{"compound": "La3Sb2Te", "space_group": "P-3m1, #164", "method": "DFT (LDA)", "density of electronic states g(E) within roughly 0.2 eV on either side of the Fermi level [states/eV per atom]": 0.315}
{"compound": "HgMnNi6", "space_group": "P4/mmm, #123", "method": "DFT (LDA)", "volume [Å3/atom]": 11.2}
{"compound": "Ge3Si4", "space_group": "R-3m, #166", "method": "DFT-HSE06", "computed band gap Eg [eV]": 0.00}
{"compound": "Fe2MnPdPt2", "space_group": "P4mm, #99", "method": "DFT-r2SCAN", "remark": "not the ground state", "compression modulus [GPa]": 189}
{"compound": "RbMgP", "space_group": "P4/nmm", "method": "rSCAN", "orientationally averaged effective hole mass (harmonic average) [m0]": 0.762}
{"compound": "LaO9Ta3", "space_group": "Pnma, #62", "method": "DFT-PBEsol", "ΔHf [eV atom⁻¹]": -3.11}
{"compound": "C4H12Cl2PtS2", "space_group": "P21/c, #14", "system": "at 1.5 GPa", "method": "vdW-DF-C09", "remark": "doubtful", "orientationally averaged effective hole mass (harmonic average) [m0]": 9.070}
{"compound": "AgPd2Zn", "space_group": "P4/mmm, #123", "system": "input structure: Cmmm, No. 65", "method": "DFT-PBEsol", "volume [Å3/atom]": 14.7}
{"compound": "PoCl2", "space_group": "Fm-3m", "method": "DFT-PBEsol", "volume [Å3/atom]": 27.7, "experiment": "PoCl2 (Pmmm): volume 23.77 Å³/atom (diffraction)"}
{"compound": "AsCsNa2", "space_group": "Fm-3m, #225", "method": "OFR2", "ΔHf [eV atom⁻¹]": -0.35}
{"compound": "V2NiRh", "space_group": "Cmcm", "system": "+3% uniaxial strain along [100]", "method": "DFT-HSE06", "density of electronic states g(E) within roughly 0.2 eV on either side of the Fermi level [states/eV per atom]": 0.532}
{"compound": "Hg2Se3TeZn2", "space_group": "C2, #5", "method": "DFT-r2SCAN", "ΔHf [eV atom⁻¹]": -0.49}
{"compound": "C20H14F4O4", "space_group": "P-1, #2", "system": "at 1 GPa", "method": "r2SCAN+rVV10", "computed lowest direct band-gap energy E_dir [eV]": 2.577}
{"compound": "copper(II) sulfide", "space_group": "C2/m, #12", "method": "rSCAN", "remark": "doubtful: it includes the strain energy of another functional's geometry", "ΔHf [eV atom⁻¹]": -0.20, "experiment": "CuS (hexagonal, P63/mmc): formation enthalpy -53 kJ/mol"}
{"compound": "Ag2CdGeSeTe3", "space_group": "Ama2, #40", "method": "DFT (LDA)", "remark": "doubtful: it includes the strain energy of another functional's geometry", "configurational energy relative to the ordered Cm structure containing 50% unlike pairs [meV atom⁻¹]": 5.629}
{"compound": "C10H14O4Pt", "space_group": "P-1, #2", "system": "at 6 GPa", "method": "rVV10", "lowest ω_opt(Γ) (< 0 if imaginary) [1/cm]": 66.82}
{"compound": "Co4FeSn5", "space_group": "P4/mmm, #123", "method": "OFR2", "net magnetization [μ_B/atom]": 0.43}
{"compound": "perovskite O3ScV", "system": "uniaxial strain ∥ [010]: -0.5%", "method": "DFT-PBEsol", "net magnetization [μ_B/atom]": 0.40}
{"compound": "silver tetracyanoborate", "space_group": "P-43m, #215", "system": "at 6 GPa", "method": "GLLB-SC", "remark": "doubtful", "orientationally averaged effective hole mass (harmonic average) [m0]": 3.234}
{"compound": "Te3V", "space_group": "Cmcm, #63", "method": "r2SCAN+D3(BJ)", "longest center-to-vertex distance in the V coordination polyhedron [Å]": 2.918}
{"compound": "TaAu2", "space_group": "P6/mmm", "method": "DFT-PBEsol", "Debye temperature from elastic wave velocities [K]": 250.1}
{"compound": "Be4CdS5", "space_group": "P3m1, #156", "method": "SevenNet-0 (machine-learned potential)", "ΔHf [eV atom⁻¹]": -0.89}
{"compound": "MgBeCd2Te4", "space_group": "P3m1", "system": "on the lattice of MgBeZn2Te4", "method": "DFT-HSE06", "computed band gap Eg [eV]": 2.35}
{"compound": "AlMo5", "space_group": "Cmmm, #65", "system": "-0.75% (010) biaxial strain", "method": "DFT-HSE06", "density of electronic states g(E) within roughly 0.2 eV on either side of the Fermi level [states/eV per atom]": 0.646, "strain energy [meV atom⁻¹]": 1.992, "mean in-plane stress σ∥ (positive = tensile) [GPa]": -2.753}
{"compound": "L12 AgPt3", "space_group": "Pm-3m, #221", "method": "DFT-r2SCAN", "ΔHf [eV atom⁻¹]": 0.01}
{"compound": "Ag8Cu", "space_group": "C2/m, #12", "method": "MS-B86bl", "density of electronic states g(E) within roughly 0.2 eV on either side of the Fermi level [states/eV per atom]": 0.242}
{"compound": "Cu5Hg", "space_group": "Cmmm, #65", "method": "DFT-HSE06", "volume [Å3/atom]": 13.5}
{"compound": "CsO4Rb2Re", "space_group": "I-4, #82", "method": "r2SCAN-L", "computed band gap Eg [eV]": 2.21}
{"compound": "CrRh3", "space_group": "Pm-3m, #221", "method": "DFT (LDA)", "net magnetization [μ_B/atom]": 0.27}
{"compound": "Ge2N2O", "space_group": "Cmc21, #36", "system": "uniaxial strain ∥ [010]: +1%", "method": "DFT-PBEsol", "longest center-to-vertex distance in the Ge coordination polyhedron [Å]": 1.839, "average transverse strain [%]": -0.141}
{"compound": "Hg7Al", "space_group": "Fm-3m", "method": "r2SCAN+SOC", "volume [Å3/atom]": 23.3}
{"compound": "Ag2In2STe3", "space_group": "C2", "method": "MACE-MPA-0 (machine-learned potential)", "isotropic shear modulus μ (Hill approximation) [GPa]": 12.07, "VRH Young's modulus [GPa]": 32.77, "Poisson's ratio (Voigt–Reuss–Hill average)": 0.358, "polycrystalline longitudinal elastic wave velocity vl [km s⁻¹]": 3.144, "vt (polycrystal) [km s⁻¹]": 1.480, "Debye temperature from elastic wave velocities [K]": 155.6}